Simulation summary

compound, symmetry, experimental value, method, volume [Å³/atom]
Rh2Zn2Ge, P4/mbm, -, r2SCAN, 15.0
orthorhombic Y₃LaSb₄, "Cmmm, No. 65", -, r2SCAN+rVV10, 30.9
YbAu2In, Fm-3m, volume 20.18 Å³/atom (diffraction), r2SCAN, 20.9
hexagonal AlInSc₄N₂, "P6̄m2, No. 187", -, r2SCAN, 16.6
monoclinic Cu₃Se₂O₆Cl₂, "C2/m, No. 12", "volume 15.19 Å³/atom (292 K, diffraction)", r2SCAN+U+rVV10, 14.9
PbLu2Te4, P2/m, -, r2SCAN+rVV10, 34.1
Sr2PtHfO6, P21/c, -, r2SCAN, 12.9
Y3O2F5, Pnma, -, r2SCAN, 13.0
tetragonal Mo₄LaNa₅O₁₆, "I4₁/a, No. 88", -, r2SCAN, 14.8
tetragonal MnBa₄As₄, "P4₂/nmc, No. 137", -, r2SCAN+rVV10, 33.4
K3LiZn2F9, P-3m1, -, r2SCAN, 12.7
orthorhombic Zn₃La, "Cmcm, No. 63", -, r2SCAN, 20.1